Within PBEsol, Mg-Hf co-doped wurtzite Al$_{0.75}$Sc$_{0.25}$N with 8.33% Mg and 8.33% Hf on the cation sites (zero external stress, random alloy modelled by one Al$_{28}$Sc$_{12}$Hf$_4$Mg$_4$N$_{48}$ SQS) (remark: not checked against measurements) is found to have an a-axis lattice parameter of 3.307 Å and a c-axis lattice parameter of 4.961 Å.
Within PBEsol, perovskite (SrTiO$_3$)_8 containing 5 substitutional Zr at Ti positions (one special quasirandom structure, stress-free, space group P1, pseudo-cubic axes ordered a ≤ b ≤ c) (remark: not checked against measurements) is found to have a cell length a of 4.018 Å, a unit cell parameter b of 4.020 Å, a c-axis lattice constant of 4.026 Å, a cell volume per formula unit of 65.02 Å^3, a mean interoctahedral B–X–B bond angle of 159.8 deg and a maximum deviation of the cell angles from 90° of 0.1 deg.
Measurements on LiPd (P-6m2) find a = 2.751, c = 4.227 Å (diffraction). hexagonal LiPd (P-6m2, no. 187) was studied in r2SCAN, where its a-axis length equals 2.7716 Å and its c-axis lattice parameter equals 4.1253 Å.
Within RPBE, L10 CdPt is found to have an a-axis length of 3.031 Å and a c-axis lattice parameter of 3.917 Å.
rutile TiO2 with 3 Sn for Ti in 8 formula units (one quasi-random cell, stress-free, space group C2, the ideal rutile cell's axes a ≤ b) was studied in PBEsol (remark: not checked against measurements; functionals give different space groups), where its cell length a equals 4.673 Å, its unit cell parameter b equals 4.673 Å, its c-axis lattice constant equals 3.042 Å, its cell volume per formula unit equals 33.21 Å^3 and its maximum deviation of the cell angles from 90° equals 0.3 deg.
Nd-doped wurtzite AlN with Nd on 4.17% of cation sites (zero external stress, random alloy modelled by one Al$_{46}$Nd$_2$N$_{48}$ SQS) was studied in HSE06 (remark: not checked against measurements), where its a-axis lattice parameter equals 3.138 Å and its c-axis lattice parameter equals 5.016 Å.
Ce-doped polar orthorhombic ZrO$_2$ (Pca2₁) with Ce on 6.25% of cation sites ((111) layer biaxially strained by +3%, one Zr$_{30}$Ce$_2$O$_{64}$ quasirandom cell, no configurational averaging) was studied in r²SCAN+rVV10 (remark: not checked against measurements), where its a-axis lattice parameter equals 5.357 Å, its b-axis lattice parameter equals 5.156 Å and its c-axis lattice parameter equals 5.159 Å.
Within r2SCAN, hexagonal Al$_5$W (P6$_3$22, no. 182) is found to have an a-axis length of 4.8692 Å and a c-axis lattice parameter of 8.8337 Å.
Zn-Hf co-doped wurtzite GaN with 25% Zn and 25% Hf on the cation sites (zero external stress, random alloy modelled by one Ga$_{24}$Zn$_{12}$Hf$_{12}$N$_{48}$ SQS) was studied in PBEsol (remark: not checked against measurements), where its a-axis lattice parameter equals 3.304 Å and its c-axis lattice parameter equals 5.211 Å.
polar orthorhombic (Pca21) ZrO2 with Gd on 12.5% of the cation sites, Ge on 6.25% of the cation sites and compensating vacancies on 3.12% of the O sites (stress-free, one quasi-random Zr26Gd4Ge2O62 cell) was studied in HSE06 (remark: not checked against measurements; the polar phase is strongly distorted), where its a-axis lattice parameter equals 5.272 Å, its b-axis lattice parameter equals 5.111 Å and its c-axis lattice parameter equals 5.141 Å.
perovskite-type SrTiO$_3$ (I4cm film in (001) orientation, strained -3% along both in-plane directions, a ≤ b in the pseudocubic basis) was studied in r²SCAN+rVV10 (remark: not checked against measurements), where its cell length a equals 3.780 Å, its unit cell parameter b equals 3.780 Å, its c-axis lattice constant equals 4.037 Å, its cell volume per formula unit equals 57.70 Å^3 and its mean interoctahedral B–X–B bond angle equals 167.8 deg.
Within r2SCAN, rock salt Al0.67Sc0.33N with Ga on 8.33% of the cation sites (stress-free, one quasi-random Al28Sc16Ga4N48 cell) is found to have an a-axis lattice parameter of 4.232 Å.
Within PBEsol, held-flat layered hexagonal Al$_{0.83}$Sc$_{0.17}$N with 12.5% O substituting on the anion sublattice and 4.17% charge-compensating vacancies on the cation sublattice (zero external stress, random alloy modelled by one Al$_{38}$Sc$_8$N$_{42}$O$_6$ SQS) (remark: not checked against measurements) is found to have an a-axis lattice parameter of 3.370 Å and a c-axis lattice parameter of 4.190 Å.
halite-type Al$_{0.75}$Sc$_{0.25}$N with indium replacing 2.08% of the host cations (zero external stress, random alloy modelled by one Al$_{35}$Sc$_{12}$InN$_{48}$ SQS) was studied in PBEsol (remark: not checked against measurements), where its a-axis lattice parameter equals 4.187 Å.
Within HSE06, wurtzite GaN doped with 33.3% Sc on the cation sites, with the dopants aligned in continuous columns along the c axis (σ = 0, Ga$_{32}$Sc$_{16}$N$_{48}$ supercell) is found to have an a-axis lattice parameter of 3.304 Å and a c-axis lattice parameter of 5.202 Å.
Ca-doped wurtzite ZnO with Ca on 4.17% of cation sites (zero external stress, random alloy modelled by one Zn$_{46}$Ca$_2$O$_{48}$ SQS) was studied in HSE06 (remark: not checked against measurements), where its a-axis lattice parameter equals 3.270 Å and its c-axis lattice parameter equals 5.235 Å.
Zn-Zr co-doped wurtzite AlN with 25% Zn and 25% Zr on the cation sites (zero external stress, random alloy modelled by one Al$_{24}$Zn$_{12}$Zr$_{12}$N$_{48}$ SQS) was studied in r²SCAN+rVV10 (remark: not checked against measurements), where its a-axis lattice parameter equals 3.287 Å and its c-axis lattice parameter equals 5.063 Å.
Within PBEsol, wurtzite-type AlN substituted with beryllium on 6.25% of the cation sites and compensating nitrogen vacancies on 2.08% of the nitrogen sites (zero external stress, random alloy modelled by one Al$_{45}$Be$_3$N$_{47}$ SQS) (remark: not checked against measurements) is found to have an a-axis lattice parameter of 3.109 Å and a c-axis lattice parameter of 4.960 Å.
Fe-doped wurtzite AlN with Fe on 16.7% of cation sites (zero external stress, random alloy modelled by one Al$_{40}$Fe$_8$N$_{48}$ SQS) was studied in PBEsol (remark: not checked against measurements; an electronic state is unsure), where its a-axis lattice parameter equals 3.131 Å and its c-axis lattice parameter equals 5.013 Å.
Sr-Si co-doped wurtzite AlN with 12.5% Sr and 12.5% Si on the cation sites (zero external stress, random alloy modelled by one Al$_{36}$Sr$_6$Si$_6$N$_{48}$ SQS) was studied in HSE06 (remark: not checked against measurements), where its a-axis lattice parameter equals 3.188 Å and its c-axis lattice parameter equals 5.105 Å.
Within PBEsol, calcium-doped Hf$_{0.5}$Zr$_{0.5}$O$_2$ in the polar Pca2_1 phase, Ca on 6.25% of cation sites with compensating V_O on 3.12% of O sites (zero external stress, random alloy modelled by one Hf$_{15}$Zr$_{15}$Ca$_2$O$_{62}$ SQS) (remark: not checked against measurements) is found to have an a-axis lattice parameter of 5.249 Å, a b-axis lattice parameter of 5.039 Å and a c-axis lattice parameter of 5.097 Å.
Within PBEsol, polar orthorhombic (Pca21) ZrO2 with La on 12.5% of the cation sites and compensating vacancies on 3.12% of the O sites, with the dopants filling adjacent cation planes in turn, normal to the polar phase's b axis (stress-free, Zr28La4O62 cell) (remark: not checked against measurements) is found to have an a-axis lattice parameter of 5.283 Å, a b-axis lattice parameter of 5.137 Å and a c-axis lattice parameter of 5.149 Å.
a rutile TiO$_2$ supercell (8 formula units) containing 1 interstitial H plus 1 Al substituting for Ti (energetically preferred among sampled configurations, (110) thin film coherent with IrO$_2$, P1 structure, axes a ≤ b of the rutile parent cell) was studied in PBEsol (remark: not checked against measurements), where its cell length a equals 4.437 Å, its unit cell parameter b equals 4.524 Å, its c-axis lattice constant equals 3.154 Å, its cell volume per formula unit equals 31.66 Å^3 and its maximum deviation of the cell angles from 90° equals 1.0 deg.
Within PBEsol, rhombohedral dibarium nitride (Ba$_2$N) (R-3m, no. 166) (remark: without dispersion, so weakly bound layers or chains may lie too far apart) is found to have a unit-cell parameter a referred to hexagonal axes of 3.924 Å and a lattice parameter c (hexagonal setting) of 22.471 Å.
wurtzite GaN with B on 16.7% of the cation sites ((0001) film at -1% biaxial strain, one quasi-random Ga40B8N48 cell) was studied in PBEsol (remark: not checked against measurements), where its a-axis lattice parameter equals 3.043 Å and its c-axis lattice parameter equals 5.071 Å.
In experiments on ScIr (Pm-3m), a = 3.206 Å (diffraction). Within r2SCAN, B2 ScIr (Pm-3m) is found to have an a-axis length of 3.212 Å.
Experiment gives Cu2HfIn (Fm-3m) a = 6.351 Å (single crystal, single-crystal X-ray diffraction). Within RPBE, Cu2HfIn (Fm-3m) is found to have an a-axis length of 6.478 Å.
Within r²SCAN+rVV10, halite-type GaN with lutetium replacing 33.3% of the host cations (zero external stress, random alloy modelled by one Ga$_{32}$Lu$_{16}$N$_{48}$ SQS) (remark: not checked against measurements) is found to have an a-axis lattice parameter of 4.460 Å.
halite-type Al$_{0.67}$Sc$_{0.33}$N with indium replacing 4.17% of the host cations (zero external stress, random alloy modelled by one Al$_{30}$Sc$_{16}$In$_2$N$_{48}$ SQS) was studied in LDA (remark: not checked against measurements), where its a-axis lattice parameter equals 4.205 Å.
magnesium-doped HfO$_2$ in the polar Pca2_1 phase, Mg on 3.12% of cation sites with compensating V_O on 1.56% of O sites ((001) layer biaxially strained by 0%, one Hf$_{31}$MgO$_{63}$ quasirandom cell, no configurational averaging) was studied in r2SCAN (remark: not checked against measurements), where its a-axis lattice parameter equals 5.239 Å, its b-axis lattice parameter equals 5.028 Å and its c-axis lattice parameter equals 5.070 Å.
Mg-Ti co-doped wurtzite GaN with 25% Mg and 25% Ti on the cation sites (zero external stress, random alloy modelled by one Ga$_{24}$Mg$_{12}$Ti$_{12}$N$_{48}$ SQS) was studied in LDA (remark: not checked against measurements), where its a-axis lattice parameter equals 3.231 Å and its c-axis lattice parameter equals 5.119 Å.
planar-constrained hexagonal h-GaN with 33.3% of the cations replaced by Gd (zero external stress, random alloy modelled by one Ga$_{32}$Gd$_{16}$N$_{48}$ SQS) was studied in r²SCAN+rVV10 (remark: not checked against measurements), where its a-axis lattice parameter equals 3.551 Å and its c-axis lattice parameter equals 4.903 Å.